Computed values

With HSE06+D3, we obtain for USnO (space group P4/nmm, tetragonal) a mass density of 10.25 g/cm^3 and an E_hull (compound itself excluded from the hull) of 130 meV/atom.
Calculations on BaPb4Zr2Ti3O15 (space group Pm) with HSE06 yield a formation enthalpy of -2.60 eV/atom.
Experimentally, BaTi2O5 (C2) has an optical gap of 3.4 eV (roughly, at an unstated temperature, from the optical absorption edge, on a single crystal). Calculations on barium dititanate (space group C2, monoclinic) with DD-r2SCANH with spin-orbit coupling yield a calculated E_gap of 4.32 eV.
Calculations on SrCu3Sb2 (space group C2/m, monoclinic) with r2SCAN yield a formation enthalpy of -0.38 eV/atom.
With r2SCAN+rVV10, we obtain for La4Se2I3 (space group P-3m1, trigonal) a volume per atom of 33.7 Å3/atom.
With HSE06, we obtain for Cd16TcSi15N32 (space group P1, triclinic) a calculated E_gap of 0.97 eV.
With r2SCAN, we obtain for Mg2Ni4C (space group Fd-3m, cubic) a volume per atom of 11.3 Å3/atom.
Calculations on BaTb2O4 (space group Pnma, orthorhombic) with r2SCAN (remark: 4f levels left out) yield a calculated E_gap of 3.76 eV.